Computed values

crystal & symmetry & case & theory & V/N [A^3/atom] & measured \\
\hline
Nb3Ba2RbO10 & #63 & - & r2SCAN meta-GGA & 14.5 & - \\
CdAg & #189 & - & r2SCAN meta-GGA & 18.9 & CdAg (Pm-3m): volume = 18.46 Å³/atom (diffraction) \\
LuCoAl & R-3m & no spin & r2SCAN meta-GGA & 16.3 & - \\
FeCu3S8 & #148 & - & GGA-PBE & 15.5 & - \\
NiN2H6I2 & #12 & - & r2SCAN+rVV10 & 13.5 & - \\
Re2W2TiC4 & #166 & treated as non-magnetic & r2SCAN meta-GGA & 10.8 & - \\
Fe4BaS5 & #12 & - & r2SCAN meta-GGA & 23.4 & - \\
pyrargyrite (Ag3SbS3) & - & - & GGA-PBEsol & 21.3 & volume = 21.94 Å³/atom (diffraction) \\
FeLaBa3O5 & #160 & - & r2SCAN+U & 20.5 & - \\
Zn2CuNi & #123 & - & r2SCAN meta-GGA & 12.0 & - \\
Fe2Ir & P-3m1 & - & r2SCAN meta-GGA & 13.0 & - \\
Pb3SrF8 & #139 & - & PBE0 & 17.2 & - \\
MnLaSbO & #129 & - & r2SCAN+U & 22.1 & - \\
Zn5Rh8Te5 & #87 & - & r2SCAN meta-GGA & 16.8 & - \\
double perovskite BiNaCs2Cl6 & - & - & HSEsol & 31.6 & volume = 31.87 Å³/atom (298 K, diffraction) \\
GdKRb2Cl6 & #225 & - & r2SCAN meta-GGA & 35.0 & - \\
PdF4 & #88 & - & r2SCAN meta-GGA & 12.3 & PdF4 (Fdd2): volume = 12.57 Å³/atom (diffraction) \\
Li3SF & #167 & - & r2SCAN meta-GGA & 11.5 & - \\
SnIrSr & #129 & - & GGA-PBE & 26.0 & - \\
TiBe2La2O7 & #4 & - & r2SCAN meta-GGA & 12.6 & - \\
B2SO6 & #43 & - & PBE0 & 10.0 & - \\
SnGeS2 & #31 & - & r2SCAN+rVV10 & 22.7 & - \\
In4PtIr2Sr & #123 & - & r2SCAN meta-GGA & 22.3 & - \\
Fe2LaSrO6 & #5 & - & r2SCAN meta-GGA & 11.7 & - \\
4H-MnBaO3 & #194 & - & HSE06 hybrid DFT & 12.6 & MnBaO3 (R-3m): volume = 12.93 Å³/atom (diffraction) \\
ReFeNiO6 & #113 & - & r2SCAN+U & 10.5 & - \\
P4N4Cl8 & #81 & - & r2SCAN+D4 & 25.8 & P4N4Cl8 (Pnma): volume = 22.48 Å³/atom (120 K, diffraction) \\
ZnAc2Rb2Te5 & #63 & - & r2SCAN+rVV10 & 40.8 & - \\
CuKS & #62 & - & r2SCAN meta-GGA & 29.4 & - \\
GdTiNbN4 & Cmc21 & - & r2SCAN meta-GGA & 11.6 & - \\
La2NBr2 & #166 & - & r2SCAN+rVV10 & 26.2 & - \\
Mn3O2F2 & #12 & - & r2SCAN meta-GGA & 12.8 & - \\